First-principles data

Q: What does GGA-PBEsol give for Co5Y2P2 (space group P4/mmm, #123) (-1.5% (001) biaxial strain)?
A: The volume is 13.3 Å³/atom.

Q: What does MS1 give for Pt6Te5S (space group R32, #155)?
A: The volume is 20.5 Å³/atom.

Q: What does SevenNet-0 (machine-learned potential) give for Zn2Pt2Sm (space group P4/mmm, #123) (remark: doubtful: it relaxed to a cell whose proportions differ from the given one's by over 8%)?
A: The volume is 19.1 Å³/atom.

As measured, Ta (Im-3m) has a volume of 18.01 Å³/atom (diffraction).
Task: estimate the MACE-MPA-0 (machine-learned potential) result for Ta (space group Im-3m, #229).
Answer: volume 18.3 Å³/atom

Task: estimate the MACE-MPA-0 (machine-learned potential) result for SnPt3Te8 (space group C2/m).
Answer: volume 27.2 Å³/atom

Q: What does GGA-PBEsol give for CoMn (space group R-3m, #166) (remark: not the ground state; doubtful)?
A: The volume is 10.1 Å³/atom.

Q: What does PET-MAD-S 1.6 (machine-learned potential) give for WYO4 (space group I41/a, #88)?
A: The volume is 12.6 Å³/atom.

Q: What does WC give for PbInScCl6 (space group P312, #149)?
A: The volume is 29.5 Å³/atom.

Q: What does GGA-PBEsol give for PbK2Br4 (space group C2/m, #12)?
A: The volume is 35.0 Å³/atom.

Q: What does GGA-PBEsol give for SnZnGePAs (space group P1, #1) (-2% (001) biaxial strain)?
A: The volume is 20.9 Å³/atom.

Q: What does SevenNet-l3i5 (machine-learned potential) give for Ga4In3P4As3 (space group R3m, #160) (-3% (0001) biaxial strain)?
A: The volume is 23.4 Å³/atom.

Task: estimate the GGA-PBEsol result for K7In5Sb4O16 (space group P2).
Answer: volume 17.3 Å³/atom

In experiments on unstrained BiSBr (Pnma), the volume is 26.00 Å³/atom (diffraction).
Q: What does rev-vdW-DF2 give for demicheleite-(Br) (BiSBr) (space group Pnma, #62) (+3.6% (010) biaxial strain)?
A: The volume is 28.9 Å³/atom.

Q: What does r²SCAN give for Ga5P3As2 (space group C2, #5) (-2% (010) biaxial strain)?
A: The volume is 20.7 Å³/atom.

Task: estimate the GGA-PBEsol result for BaCsP (space group P4/nmm, #129).
Answer: volume 41.1 Å³/atom

Q: What does PET-OMat-S (machine-learned potential) give for Mg4ZrNbFe2Rh8 (space group I4/mmm)?
A: The volume is 15.1 Å³/atom.

Measurements on Co2Ta (Fd-3m) at ambient pressure find a volume of 12.59 Å³/atom (diffraction).
Q: What does GGA-PBEsol give for Co2Ta (space group Fd-3m, #227) (at p = 3 GPa)?
A: The volume is 12.1 Å³/atom.

Task: estimate the optB86b-vdW result for Mn3NbHf2 (space group R-3m, #166).
Answer: volume 15.3 Å³/atom

Q: What does BEEF-vdW give for Hf2SSeTe2 (space group Pmm2) (at 0.5 GPa)?
A: The volume is 29.2 Å³/atom.

Task: estimate the MACE-MPA-0 (machine-learned potential) result for Cr2NbB4 (space group Immm, #71).
Answer: volume 8.8 Å³/atom

In the lab, SnCdCu2Se4 (I-42m) shows a volume of 24.26 Å³/atom (diffraction).
Q: What does GGA-PBEsol give for kesterite-type SnCdCu2Se4?
A: The volume is 24.1 Å³/atom.

Task: estimate the GGA-PBEsol result for Co7Nb2 (space group C2/m, #12) (-1.6% (100) biaxial strain).
Answer: volume 11.5 Å³/atom

Task: estimate the mBEEF result for Nb2LiNaS4 (space group P-3m1, #164).
Answer: volume 16.6 Å³/atom

Task: estimate the PET-OMat-S (machine-learned potential) result for Ni2RuCo (space group Pmm2, #25) (ordered, space group P4mm).
Answer: volume 11.6 Å³/atom

Q: What does r²SCAN give for Bi4In2CuAu (space group P3m1, #156) (+0.5% (0001) biaxial strain)?
A: The volume is 27.6 Å³/atom.

Q: What does rev-vdW-DF2 give for SnHfS2Se2 (space group C2/m)?
A: The volume is 24.4 Å³/atom.

Q: What does GGA-PBEsol give for Be4Hg3S3Te4 (space group R3m, #160)?
A: The volume is 23.3 Å³/atom.

Task: estimate the GGA-PBEsol result for Au2USi2 (space group I4/mmm, #139).
Answer: volume 17.8 Å³/atom

Q: What does PET-MAD-S 1.6 (machine-learned potential) give for Zn3HgSTe3 (space group R3m, #160) (+0.75% (0001) biaxial strain)?
A: The volume is 28.1 Å³/atom.

Q: What does r²SCAN give for SrSiCl6 (space group Fm-3m, #225)?
A: The volume is 32.9 Å³/atom.

Task: estimate the HSE12s+SOC result for ScTaPt4Ga2 (space group P-6m2) (at 3 GPa).
Answer: volume 16.3 Å³/atom

Experiment gives C3H5NS2 (P-1) at ambient pressure a volume of 11.34 Å³/atom (120 K, diffraction).
Task: estimate the rVV10 result for C3H5NS2 (space group P-1) (at 3 GPa).
Answer: volume 9.6 Å³/atom